When KCeGeSe4 in P21 is calculated with DFT (r2SCAN), the volume per atom is 30 A^3/atom.

When RhNiBa2 in R3m, no. 160 is calculated with r2SCAN+rVV10, the volume per atom is 33 A^3/atom.

When NiTi2Si2 in C2/m, no. 12 is calculated with DFT (r2SCAN), the volume per atom is 14 A^3/atom.

We ran r2SCAN+rVV10 on CNSF5 in Pnma and found that its volume per atom is 13 A^3/atom. Measurements on it find a volume of 14.56 Å³/atom (diffraction).